First-principles data

With r2SCAN+rVV10, we obtain for NiFe₂O₂F₄ (space group C2/m, monoclinic) a net magnetization of 0.89 μ_B/atom.
With r²SCAN, we obtain for RbLi₂Au₂ (space group I4/mmm, tetragonal) a calculated energy gap of 0.00 eV.
Calculations on TiH3 (space group P63/mmc) with r²SCAN yield a formation energy of -0.33 eV atom⁻¹.
With r²SCAN, we obtain for NiAsS (space group P2₁3, cubic) (NSP calculation) a mass density of 6.02 g/cm³, an atomisation energy per atom of 3.87 eV atom⁻¹ and a D(EF) of 0.544 per eV per atom. In the lab, NiAsS (gersdorffite, P213) shows a density of 5.98 g/cm³.
With r2SCAN+D4, we obtain for H3POCl2 (space group P1) a formation energy of -0.73 eV atom⁻¹.
Calculations on K2ScInSe4 (space group P2/m) with HSE yield a calculated energy gap of 1.59 eV.
With r²SCAN, we obtain for Ba₂NiOsO₆ (space group P6₃mc, hexagonal) a formation energy of -2.06 eV atom⁻¹.
Calculations on GaSiBr3 (space group P21/m) with r²SCAN yield a net magnetization of 0.00 μ_B/atom.
Calculations on CaMn₆Ga₄Sn₂ (space group Amm2, orthorhombic) with r²SCAN yield a net magnetization of 0.00 μ_B/atom.
Calculations on Rb2LiCoF6 (space group Fm-3m) with r²SCAN yield a mean atomic volume of 13.6 Å³ per atom.
With HSE, we obtain for Na₂CaO₂ (space group P-3m1, trigonal) a calculated energy gap of 4.36 eV.
Calculations on rhombohedral AgBiSe₂ with HSEsol yield a mean atomic volume of 23.9 Å³ per atom. As measured, it has a volume of 24.77 Å³/atom (diffraction).